{"compound": "monoclinic Sr₂CaAl₂P₄", "space_group": "C2/m", "method": "DFT-r2SCAN", "3p orbital population per Al atom (occupied states)": 1.9, "3p orbital population per P atom (occupied states)": 4.5, "VBM-referenced center of mass of the occupied P 3p partial DOS [eV]": -2.47}
{"compound": "monoclinic ZrCoP", "space_group": "P2₁/m", "method": "DFT-r2SCAN", "ratio of absorption cross-section to particle volume for a small sphere suspended in water at wavelengths of 400 to 700 nm [μm²/μm³]": 12, "ratio of absorption cross-section to particle volume for a small sphere suspended in water at wavelengths of 700 to 1350 nm [μm²/μm³]": 3.4}
{"compound": "C16H11AgF2N3O2P", "space_group": "P-1", "method": "r2SCAN+rVV10", "⟨V_Bader⟩(F) [Å³]": 15.6}
{"compound": "Sc2Rh5InGe2", "space_group": "P4/mbm", "method": "DFT-r2SCAN", "ω_p [eV]": 3.04, "Fermi velocity v_F (rms) [×10⁵ m/s]": 4.14, "ρ_0λ product [×10⁻¹⁶ Ω m²]": 24.5, "minimum plasma energy ħω_p [eV]": 1.43, "maximum plasma energy ħω_p [eV]": 4.85, "resistivity × MFP along the best axis [×10⁻¹⁶ Ω m²]": 10.0}
{"compound": "FrGdMnSe3", "space_group": "Cmcm", "method": "r2SCAN+rVV10", "5d orbital population per Gd atom (occupied states)": 1.9, "4f orbital population per Gd atom (occupied states)": 7.1, "VBM-referenced center of mass of the occupied Gd 4f partial DOS [eV]": -4.50, "3d orbital population per Mn atom (occupied states)": 5.4, "VBM-referenced center of mass of the occupied Mn 3d partial DOS [eV]": -2.48, "4p orbital population per Se atom (occupied states)": 4.9}
{"compound": "rhombohedral LaMg₃Rh₈", "space_group": "R3m", "method": "DFT-r2SCAN", "real part of the dielectric constant at a wavelength of 633 nm": -14, "imaginary permittivity ε″ at 633 nm": 21}
{"compound": "tetragonal PaCuPO", "space_group": "P4/nmm", "method": "DFT-r2SCAN", "site-projected magnetic moment of Pa [μB]": 0.62}
{"compound": "triclinic TlMoH₂Br₈", "space_group": "P1̄", "method": "r2SCAN+U+rVV10", "formation energy relative to the convex hull [meV atom⁻¹]": 92, "D_calc [g cm⁻³]": 4.64, "DFT+SOC formation energy [eV/atom]": -0.474}
{"compound": "CuGa", "space_group": "Pnma", "method": "DFT-r2SCAN", "unscreened Drude plasma energy [eV]": 6.41, "minimum unscreened ħω_p over polarizations [eV]": 5.61, "ħω of the lowest plasmon [eV]": 14.71, "plasmonic figure of merit −ε′/ε″ at 633 nm": 0.23, "solar-weighted absorptance of an optically thick sample [%]": 30, "visible light transmittance of a 10 nm film [%]": 11}
{"compound": "cubic K₄BaU₃O₁₂", "space_group": "Im3̄m", "method": "DFT-r2SCAN", "energy offset between the first and second valence bands [eV]": 0.00}
{"compound": "rutile-type calcium dichloride", "method": "r2SCAN+rVV10", "formation energy from the elements [eV/atom]": -2.79, "lab value": "CaCl2 (Pnnm): formation enthalpy = -795.7 kJ/mol (298 K, experimental value from the JANAF tables)"}
{"compound": "orthorhombic Sc₇Sb₂Te₂", "space_group": "Imm2", "method": "DFT-r2SCAN", "volume dependence of the magnetic moment, ∂ln m/∂ln V": 1.55, "bulk modulus (K) [GPa]": 72.6}
{"compound": "orthorhombic K₅(AsO₄)F₂", "space_group": "Amm2", "method": "DFT-r2SCAN", "⟨V_Bader⟩(K) [Å³]": 19.9, "⟨V_Bader⟩(As) [Å³]": 8.3, "⟨V_Bader⟩(O) [Å³]": 18.8, "⟨V_Bader⟩(F) [Å³]": 18.1}
{"compound": "rhombohedral PdAu₆Zn₈", "space_group": "R3̄", "method": "DFT-r2SCAN", "Im ε_inter at ħω = 3 eV": 7.0, "Im ε_inter at ħω = 5 eV": 4.9}
{"compound": "orthorhombic La₂(CN₂)NCl", "space_group": "Cmmm", "method": "DFT-r2SCAN", "electron density-of-states effective mass [m0]": 1.1, "effective conduction band density of states (300 K) [per cm³]": 2.7e+19, "gap to the next-higher conduction band [eV]": 0.60, "hole mass [m0]": 1.5, "valence band DOS mass [m0]": 1.7, "valence-band effective DOS at 300 K [per cm³]": 5.6e+19}
{"compound": "tetragonal Sr₂CoTiO₆", "space_group": "P4/mmm", "method": "r2SCAN+U", "unscreened Drude plasma energy [eV]": 2.20, "solar-weighted absorptance of an optically thick sample [%]": 73, "visible light transmittance of a 10 nm film [%]": 54, "width of the hyperbolic region [eV]": 0.00, "mean imaginary part of the interband dielectric function from 800 to 2500 nm": 3.5}